alpha-ZrNI (space group Pmmn, orthorhombic), ultrathin sheet, 1L nanosheet by PBE0@PBE -> calculated E_g (direct) 3.251 eV
TaVO5 (space group P21/m, monoclinic) by HSEsol -> calculated E_g (direct) 3.315 eV
alpha-GeS by HSE06@PBE -> calculated E_g (direct) 1.767 eV [expt.: smallest direct gap 1.6 eV (single crystal, room-temperature absorption)]
WMoSSe3 (space group Cm) by HSE06 hybrid DFT -> calculated E_g (direct) 1.837 eV
NbVO5(010) slab (space group Cm, monoclinic), 7.4 Å slab by HSE06 hybrid DFT -> calculated E_g (direct) 3.534 eV
Ga4PAs3(010) slab (space group Cm, monoclinic), 6.0 Å slab by DFT (PBEsol) -> calculated E_g (direct) 0.531 eV [expt.: Ga4PAs3 (alloy, F-43m): band gap 1.72 eV (film, photoluminescence)]
rutile-type MgH2 by r2SCAN meta-GGA -> calculated E_g (direct) 5.205 eV
zinc-blende AlAs(110) slab, 4.0 Å slab by HSE06@PBE -> calculated E_g (direct) 2.924 eV [expt.: bulk AlAs (F-43m): smallest direct gap 3.02 eV]